First-principles data

formula & space group & case & theory & remark & result & measured \\
\hline
orthorhombic cesium mercury tin selenide (Cs$_{2}$HgSn$_{3}$Se$_{8}$) & P2$_{1}$2$_{1}$2$_{1}$, no. 19 & lattice parameters and atomic positions from r2SCAN+rVV10 & HSE06 & - & calculated minimum direct band gap 1.88 eV & band gap = 1.96 eV (orthorhombic) \\
Tl2Hg3Te4 & C2/c & - & LDA & - & average volume per atom 30 Å³/atom & volume = 31.42 Å³/atom (293 K, diffraction) \\
rhombohedral NiCO$_{3}$ & R-3c, no. 167 & - & r²SCAN+D3 & D3 may have made this false & formation energy per atom -1.4 eV/atom & formation enthalpy = -664 kJ/mol (298 K) \\
hexagonal Pr$_{3}$Ga$_{3}$Ge$_{2}$O$_{10}$S$_{3}$ & P-62c, no. 190 & - & rev-vdW-DF2 & - & formation energy per atom -2.2 eV/atom & - \\
gallium phosphide (GaP) & - & at the r2SCAN geometry & AFQMC, under hydrostatic pressure & in a supercell of 8 atoms, carried to the infinite crystal by the RPA & bulk elastic modulus 95 GPa & bulk modulus = 88.7 GPa \\
CsCl-type CsBr & Pm-3m & - & GGA-PBE & - & ε$_{∞}$ 2.93 & electronic permittivity = 2.83 \\
orthorhombic Li$_{2}$Mo$_{2}$O$_{5}$(SeO$_{3}$)$_{2}$ & Pmn2$_{1}$, no. 31 & at the r2SCAN geometry & PBE0 & - & calculated E$_{g}$ 4.5 eV & - \\
cubic cadmium oxide (CdO) & Fm-3m, no. 225 & - & MACE-MPA-0 (a learned potential that was trained on PBE), at its own relaxed structure and not DFT's & - & formation energy per atom -1.0 eV/atom & formation enthalpy = -60.86 kcal/mol, or -1.32 eV/atom (cubic, 298 K) \\
CeMoO4Cl & Pc & - & optB88-vdW & - & average volume per atom 16 Å³/atom & volume = 15.71 Å³/atom (297 K, diffraction) \\
MnGeAs2 & I-42d & - & RPBE & - & average volume per atom 25 Å³/atom & - \\
hexagonal CuS & - & - & revPBE & - & average volume per atom 18 Å³/atom & volume = 17.01 Å³/atom (diffraction) \\
CoP & Pnma & - & r²SCANh & - & magnetization M 0.2 μB per atom & - \\
ZnTe & F-43m & - & MS2 & - & calculated minimum direct band gap 1.60 eV & band gap = 2.2 eV (approximate) \\
kagome-staircase Ni$_{3}$V$_{2}$O$_{8}$ & - & - & vdW-DF2 & - & rigidity modulus μ of the isotropic aggregate 58.6 GPa; Young's modulus (isotropic average) 151 GPa; aggregate Poisson's ratio 0.287; second-order elastic constant C$_{11}$ 185 GPa; second-order elastic constant C$_{12}$ 73.4 GPa; second-order elastic constant C$_{13}$ 79.7 GPa & - \\
magnesium oxide (MgO) & - & - & PBE+D3 & without LO-TO splitting & highest Γ-point phonon frequency 395 1/cm & highest zone-centre phonon = 401 cm⁻¹ (rocksalt, powder, IR absorption) \\
AuIn2 & Fm-3m & - & vdW-DF2 & - & average volume per atom 30 Å³/atom & volume = 22.91 Å³/atom (diffraction) \\
cubic perovskite KCoF$_{3}$ & - & - & BEEF-vdW & - & unit cell dimension a 4.167 Å & a = 4.071 Å (cubic perovskite, X-ray diffraction) \\
triclinic lithium strontium aluminum nitride (LiSrAl$_{3}$N$_{4}$) & P-1, no. 2 & - & r²SCAN+D3 & - & formation energy per atom -1.4 eV/atom & - \\
tetragonal Li$_{2}$PbGeS$_{4}$ & I-42m, no. 121 & - & BEEF-vdW & - & formation energy per atom -0.9 eV/atom & - \\
Hg3Se2Br2 & C2/m & - & rev-vdW-DF2 & - & average volume per atom 29 Å³/atom & volume = 28.79 Å³/atom (diffraction) \\
Li2GeO3 & Cmc21 & - & vdW-DF3-opt2 & - & bulk elastic modulus 73 GPa & - \\
Heusler Ru2HfSn & Fm-3m & - & HSE06+D3 & - & formation energy per atom -1.0 eV/atom & - \\
Be2SiO4 & R-3 & - & r²SCAN+D3 & - & bulk elastic modulus 194 GPa & bulk modulus = 201 GPa (phenakite, single crystal, isothermal, single-crystal XRD compression) \\
monoclinic MoO2 & P21/c & - & PBE+U & - & average volume per atom 12 Å³/atom & volume = 10.96 Å³/atom (diffraction) \\
cubic erbium aluminum oxide (Er$_{3}$Al$_{5}$O$_{12}$) & Ia-3d, no. 230 & - & r²SCANh & - & formation energy per atom -3.6 eV/atom & - \\
Nb$_{2}$CAs MAX phase & - & - & r²SCAN+rVV10 & - & rigidity modulus μ of the isotropic aggregate 132 GPa; Young's modulus (isotropic average) 331 GPa; aggregate Poisson's ratio 0.250; second-order elastic constant C$_{11}$ 356 GPa; second-order elastic constant C$_{12}$ 122 GPa; second-order elastic constant C$_{13}$ 165 GPa & - \\
rutile GeO2 & P42/mnm & - & GGA-PBE & - & formation energy per atom -1.6 eV/atom & formation enthalpy = -2.004 eV/atom (298.15 K) \\
CrC6O6 & Pnma & - & r²SCAN & - & average volume per atom 16 Å³/atom & volume = 15.90 Å³/atom (diffraction) \\
stannite Cu$_{2}$CoSnS$_{4}$ & - & - & r²SCAN+rVV10 & - & Co spin magnetic moment m$_{s}$ 2.22 Bohr magnetons & - \\
face-centered tetragonal In & - & - & BLYP & - & unit cell dimension a 3.396 Å; cell length c 5.374 Å & a = 3.252, c = 4.946 Å (tetragonal, 299 K) \\
γ'-MoC & P6$_{3}$/mmc, no. 194 & - & HSEsol & - & second-order elastic constant C$_{33}$ 537 GPa; second-order elastic constant C$_{44}$ 155 GPa; second-order elastic constant C$_{66}$ 208 GPa & - \\
marcasite-type OsP2 & Pnnm & - & HSEsol & - & calculated minimum direct band gap 1.85 eV & - \\